DFT results

When Cd6Zn2SSe7 (P3m1, trigonal) is calculated with DFT (LDA), the hole eff. mass (directional harmonic avg.) is 0.194 mₑ.
We ran PBEsol+DMFT on TaNi5 (F-43m, cubic) and found that its maximum long-time d-shell magnetic moment in the paramagnetic phase is 0.146 μ_B, its maximum short-time (τ = 0) d-shell moment is 1.032 μ_B and its m*/m_band is 1.518.
We ran DFT (r2SCAN) on BeO (P42/mnm, tetragonal) (at 5 GPa) and found that its volume change is -2.286 %.
When LiTiZnGa (Pmmm, orthorhombic) is calculated with PET-MAD-S 1.6 (machine-learned potential), the B0 is 81 GPa.
We ran DFT (PBEsol) on Ga2GeO5 (Cmcm, orthorhombic) and found that its volume per atom is 10.8 Å^3/atom.
When K2H2S (C2/c, monoclinic) is calculated with MACE-MPA-0 (machine-learned potential), the formation energy is -0.68 eV per atom.
When Zn2GeTe4 (I-42m, tetragonal) (-0.75% uniaxial strain along [100]) is calculated with hybrid DFT (HSE06), the lowest zone-center optical phonon frequency (negative if imaginary) is 55.78 1/cm.
When ZrNbAl4 (F-43m, cubic) is calculated with MACE-MPA-0 (machine-learned potential), the longitudinal acoustic velocity (polycrystalline average) is 7.480 km/s, the shear sound speed (polycrystalline) is 4.257 km/s and the Debye temperature (elastic) is 548.8 K.
When M'-YTaO4 (P2/c, monoclinic) is calculated with sX-LDA, the calculated direct band gap is 5.776 eV. Measurements on YTaO4 (C2/c) find a band gap of 5.0 eV (transmittance).
We ran PET-OMat-S+D3(BJ) (machine-learned potential) on NaMgAsO4 (I-4, tetragonal) and found that its volume per atom is 15.3 Å^3/atom.
When BeCd2STe2 (Cm) is calculated with PET-OMAD-S (machine-learned potential) (remark: without LO-TO splitting), the highest-frequency Γ mode without LO–TO splitting is 548 1/cm.
When Cs2PbClBr5 (I4mm, tetragonal) is calculated with hybrid DFT (HSE06), the formation energy is -1.30 eV per atom.
We ran DFT (r2SCAN) on HfAuIn (F-43m, cubic) and found that its calculated energy band gap is 0.50 eV.
We ran DFT (PBEsol) on AgInTe2 (I-42d, tetragonal) (-2.4% biaxial strain in the (100) plane) (remark: without LO-TO splitting) and found that its highest-frequency Γ mode without LO–TO splitting is 170 1/cm. As measured, unstrained AgInTe2 (I-42d) has a highest zone-centre phonon of 168 cm⁻¹ (far-infrared reflectivity).
We ran hybrid DFT (HSE06) on BaAg2SiS3Se (P1, triclinic) (remark: doubtful) and found that its volume per atom is 24.1 Å^3/atom.
We ran PET-MAD-S 1.6 (machine-learned potential) on MgZn2Se3 (P3m1, trigonal) and found that its elastic constant C44 is 20.38 GPa, its Poisson's ratio (Voigt–Reuss–Hill average) is 0.306, its longitudinal acoustic velocity (polycrystalline average) is 4.402 km/s, its shear sound speed (polycrystalline) is 2.325 km/s and its Debye temperature (elastic) is 268.7 K.
When MoCoAl2 (P4/mmm, tetragonal) is calculated with HISS (remark: not the ground state; doubtful), the calculated energy band gap is 0.00 eV.
When NbCuNi6 (Cmmm) (at 4 GPa) is calculated with DFT (PBEsol), the density of states N(E) averaged over approximately EF ± 0.2 eV is 1.054 states/eV per atom.
We ran DFT (r2SCAN) on MgMoN2 (P63/mmc) (at 3 GPa) and found that its volume change is -1.093 %.
We ran DFT (PBEsol) on half-Heusler LiInGe and found that its density of states N(E) averaged over approximately EF ± 0.2 eV is 0.040 states/eV per atom, its G_Hill is 36.73 GPa, its Young's modulus (Voigt–Reuss–Hill average) is 87.96 GPa, its elastic constant C11 is 90.69 GPa, its elastic constant C12 is 27.37 GPa and its elastic constant C44 is 40.55 GPa.
When Ga2AlBN4 (P-42m, tetragonal) (+0.75% shear strain between [100] and [001]) is calculated with SCAN+rVV10, the E_strain is 0.364 meV per atom and the shear stress σs is 1.685 GPa.
We ran DFT (r2SCAN) on Cd2Hg4STe5 (P3m1, trigonal) (+1.5% uniaxial strain along [1-100]) and found that its lowest zone-center optical phonon frequency (negative if imaginary) is 12.73 1/cm.
We ran SCAN on HfTaAl2 (Cmmm) (on the lattice of TiTaAl2) and found that its calculated energy band gap is 0.00 eV.
We ran PET-MAD-S 1.6 (machine-learned potential) on Zr4RuAlN2 (P-6m2, hexagonal) and found that its G_Hill is 91.26 GPa, its Young's modulus (Voigt–Reuss–Hill average) is 229.7 GPa, its elastic constant C11 is 293.8 GPa, its elastic constant C12 is 83.25 GPa, its elastic constant C13 is 97.27 GPa and its elastic constant C33 is 284.9 GPa.